First-principles data

compound	symmetry	case	theory	remark	result	experiment
2H-Ge	-	(0001) biaxial strain, ε∥ = -3%, ε⊥ = 0	DFT-PBE	-	calculated band gap 0.00 eV	-
PtSn2S6	P-3m1	-	DFT-PBEsol	-	electron effective mass 0.39 m_e	-
RuRhAl2	P4/mmm	+1% [110] uniaxial strain	MACE-MPA-0 (machine-learned potential)	-	lowest optical phonon at the zone centre (negative if imaginary) 131.1 cm⁻¹	-
LaYO3	P3m1	+1.2% uniaxial strain along [1-100]	DFT-PBE	without LO-TO splitting	highest zone-center phonon 479 cm-1	-
InGa2BN4	P3m1	pressure: 12 GPa	DFT-r2SCAN	-	volume 10.4 Å³/atom	-
HfPtSi	F-43m	uniaxial [001] strain of +3%, laterally clamped	GW (G₀W₀@PBE)	-	calculated band gap 1.47 eV	-
Zr2Ga3Al3	I-4m2	under biaxial strain of -0.8% in the (001) plane	DFT-PBEsol	-	lattice constant a 3.937 Å; lattice constant c 17.15 Å; density 5.904 g/cm³; mean distance to the nearest neighbour 2.787 Å; shortest distance from Al to its first shell of neighbours 2.784 Å; longest distance from Al to its first shell of neighbours 3.005 Å	-
Pb2ZrTiO6	P4/mmm	-	mBJ	-	hole mass (harmonic mean over directions) 0.569 m_e	-
AlBAs2	R3m	uniaxial [0001] strain of +3%, laterally clamped	PET-OMAD-S (machine-learned potential)	-	lowest optical phonon at the zone centre (negative if imaginary) 88.54 cm⁻¹	-
Hg2Mn4Se5Te	P3m1	-	DFT (LDA)	doubtful: it includes the strain energy of another functional's geometry	formation energy 0.10 eV/atom	-
In2Ga2SeTe3	Fmm2	at 6 GPa	DFT-PBE	-	longest distance from Ga to its first shell of neighbours 2.661 Å; change in volume -16.98 %	-
Nb2O3Se	P3m1	under biaxial strain of +1.5% in the (0001) plane	PBE+D2	-	density of states within about 0.2 eV of the Fermi level 1.005 states/eV per atom	-
L12 Pd3Au	Pm-3m	(110) biaxial strain, ε∥ = +2%, ε⊥ = 0	DFT-r2SCAN	-	density of states within about 0.2 eV of the Fermi level 1.208 states/eV per atom; energy relative to the unstrained cell 14.45 meV/atom; mean in-plane stress, positive in tension 6.937 GPa	-
hexagonal LiO	P6_3/mmc	under biaxial strain of -1.5% in the (0001) plane	PET-OMat-S (machine-learned potential)	-	volume 8.0 Å³/atom	unstrained LiO (P63/mmc): volume = 8.47 Å³/atom (diffraction)
TiSi3C4	P3m1	-	GFN1-xTB (tight binding)	-	elastic Debye temperature 768.3 K	-
InGa3P4	R3m	under biaxial strain of +1.5% in the (0001) plane	GFN1-xTB (tight binding)	-	volume 23.6 Å³/atom	-